First-principles data

GaReSi (P4/nmm, No. 129) / DFT (r2SCAN) / calculated Eg^dir 0.94 eV
Ba₃AsN (P6₃/mmc, No. 194) / hybrid DFT (HSE06) / formation energy from the elements -0.9 eV atom⁻¹
Mg4As2Te (R-3m) / r2SCAN+rVV10 / calculated bandgap energy 1.2 eV
GaLiSiO₄ (I4̄, No. 82) / hybrid DFT (HSE06) / calculated Eg^dir 6.77 eV / density 3.35 g/cc / signed distance to the hull of all other phases (positive above) 38 meV per atom
diiron nitride (P6₃/mmc, No. 194) / DFT (r2SCAN) / formation energy from the elements 0.0 eV atom⁻¹; vs observed: Fe2N (Pbcn): formation enthalpy = -34.01 kJ/mol, or -0.1175 eV/atom (powder, 298 K, oxide-melt solution calorimetry)
Li3Cu2In5O10 (R-3m) / DFT (r2SCAN) / density 6.13 g/cc / signed distance to the hull of all other phases (positive above) 28 meV per atom / atomisation energy per atom 4.33 eV atom⁻¹
BaPbBiTaO6 (R3) / hybrid DFT (HSE06) / calculated bandgap energy 3.3 eV
GaRbBr₃ (P2₁/c, No. 14) / r2SCAN+rVV10 / total magnetic moment per atom 0.0 μ_B/atom
K3Cu3P2 (R-3m), temperature: 300, carriers: electrons, doping: 19 / AMSET in r2SCAN / thermoelectric power from AMSET for 10¹⁹ electrons/cm³ at 300 K -317 μV K⁻¹
Ag3InSe2I2 (P-4m2) / r2SCAN+rVV10 / largest principal effective mass of holes 1.14 m_e / energy separation between the highest and second-highest valence bands at the VBM k-point 0.00 eV / smallest splitting between the lowest and next conduction bands near the conduction band minimum 1.68 eV / minimum splitting between the top two valence bands near the VBM 0.00 eV
CaCd2P2 (P-3m1) / r2SCAN+rVV10 / lowest zone-center optical phonon frequency 78 cm⁻¹ / frequency of the highest optical mode at the Γ point (LO–TO splitting included) 315 cm⁻¹
NaLa2O2(PO4) (C2) / r2SCAN+rVV10 / total magnetic moment per atom 0.0 μ_B/atom
AlHS (P3m1, No. 156) / a calculation of effective masses (r2SCAN on HSE06+D3's structure, without spin-orbit coupling) / avg. mh* 0.87 m_e / m*_DOS,e 2.42 m_e / electron effective mass in the lightest direction 0.37 m_e / maximum directional electron effective mass 3.27 m_e / splitting between the lowest and next conduction bands at the conduction band minimum 1.76 eV / valence-band DOS effective mass 1.64 m_e
ZrSr₂Si₃O₁₀ (P1̄, No. 2) / DFT (r2SCAN) (remark: without LO-TO splitting) / top zone-centre optical mode 984 cm⁻¹
NaGe₂N₃ (Cmc2₁, No. 36) / DFT (r2SCAN) / largest principal effective mass of holes 6.06 m_e / energy separation between the highest and second-highest valence bands at the VBM k-point 0.05 eV / smallest splitting between the lowest and next conduction bands near the conduction band minimum 1.82 eV / minimum splitting between the top two valence bands near the VBM 0.00 eV
ordered Cd₀.₇₅Zn₀.₂₅GeO₃ (R3̄, No. 148) / DFT (r2SCAN) / formation energy from the elements -1.7 eV atom⁻¹